First-principles data

Calculations on a (010)-oriented slab of Y3FeAg (film thickness ~8 Å, plane indexed on the ordered lattice, Au replacing the outermost Ag atoms) with DFT-HSE06 yield a computed band gap Eg of 0.00 eV.
Calculations on the (100) surface of Ba5Sr4 [I4/mmm] (21.5 Å film) with HISS yield a computed band gap Eg of 0.00 eV.
Calculations on nickel monotelluride [R3m] with DFT-HSE06 yield a computed band gap Eg of 0.00 eV.
Calculations on Zr4Se2Te3S3 [Cm] with HSE06+D3(BJ) yield a computed band gap Eg of 0.44 eV.
Calculations on Zr2Co2Sn(101) surface [P4/mbm] (11.9-Å-thick slab) with r2SCAN+rVV10 yield a computed band gap Eg of 0.00 eV.
With r2SCAN+SOC, we obtain for a 2D form of Ta4WSe10 [Cm] (1L) a computed band gap Eg of 0.00 eV.
With DFT-PBEsol, we obtain for the (110) surface of half-Heusler ErNiSb [F-43m] (6.6 Å film) a computed band gap Eg of 0.00 eV.
With DFT-HSE06, we obtain for Na2HOBr [P21/m] a computed band gap Eg of 4.76 eV.
Calculations on BaLaSi2 [Cmcm] with DFT-HSE06 yield a computed band gap Eg of 0.00 eV.
With PBEsol+SOC, we obtain for a (001)-oriented slab of Ba2CoN2 (approximately 13 Å thick, indexed in the unit cell of the ordered structure) a computed band gap Eg of 0.00 eV.
With HSE03, we obtain for ScAg3Zn8 [P3m1] a computed band gap Eg of 0.00 eV.
With HSE12s, we obtain for Au8In [C2/m] a computed band gap Eg of 0.00 eV.
With DFT-PBEsol, we obtain for a (110)-oriented slab of MnNi2Al3 (thickness ≈ 8 Å) a computed band gap Eg of 0.00 eV.
Calculations on the (001) surface of Ti2Au [I4/mmm] (5.6 Å film) with r2SCAN+rVV10 yield a computed band gap Eg of 0.00 eV.
In the lab, WMoS4 (alloy, P63/mmc) shows a band gap of 1.4 eV (photoluminescence at ambient conditions). With HSE12s, we obtain for WMoS4 [Cm] a computed band gap Eg of 1.36 eV.
With HSE06+D3, we obtain for VCdI4 [C2/m] a computed band gap Eg of 2.41 eV.
With DFT-PBEsol, we obtain for the (10-10) surface of AuCoS2 [R-3m] (9.6 Å film) a computed band gap Eg of 0.00 eV.
When Ti2O3 (R-3c) is measured, the band gap is 0.2 eV (corundum, 298 K). With HSEsol, we obtain for corundum-type Ti2O3 [R-3c] (remark: doubtful) a computed band gap Eg of 0.95 eV.
Calculations on Mg2Sc2Ir4B(101) surface [I4/mmm] (18.7-Å-thick slab) with DFT-HSE06 yield a computed band gap Eg of 0.00 eV.
As measured, Pb4GeSe5 (alloy, Fm-3m) has a band gap of 0.35 eV (300 K). Calculations on Pb4GeSe5 [I4] with DFT-r2SCAN yield a computed band gap Eg of 0.83 eV.
Calculations on Ba2PtAl2(11-20) surface [R-3m] (8.6-Å-thick slab) with HLE17 yield a computed band gap Eg of 0.00 eV.
Calculations on Ta4InSnC2 [Amm2] with DFT-r2SCAN yield a computed band gap Eg of 0.00 eV.
Calculations on BaCu4P2(110) surface [C2/m] (7.6-Å-thick slab) with HSEsol+SOC yield a computed band gap Eg of 0.00 eV.
With sX-LDA, we obtain for laurionite-type HPbOI a computed band gap Eg of 3.32 eV.
With DFT-HSE06, we obtain for Ir2CuAl4 [R-3m] a computed band gap Eg of 0.00 eV.
With DFT-PBEsol, we obtain for MoGeSi(100) surface [P4/nmm] (6.8-Å-thick slab) a computed band gap Eg of 0.00 eV.
Calculations on Sc8Se3S3 [C2/m] with SG4 yield a computed band gap Eg of 0.00 eV.
With HSE12s, we obtain for a (010)-oriented slab of W5Ag (≈14-Å-thick layer, film plane {100} in the underlying cubic frame, outermost W exchanged for Ta) a computed band gap Eg of 0.00 eV.
With DFT-r2SCAN, we obtain for Hf2Pt2GaBi(110) surface [I-42d] (4.5-Å-thick slab) a computed band gap Eg of 0.00 eV.
With DFT-HSE06, we obtain for ordered Hf0.5Ti0.5Ni(11-20) surface [R-3m] (8.3-Å-thick slab) a computed band gap Eg of 0.00 eV.
With DFT-PBEsol, we obtain for HfZrNb3MoN6 [Amm2] a computed band gap Eg of 0.00 eV.
Calculations on Ti3W2Zn [P4/mmm] with HSEsol yield a computed band gap Eg of 0.00 eV.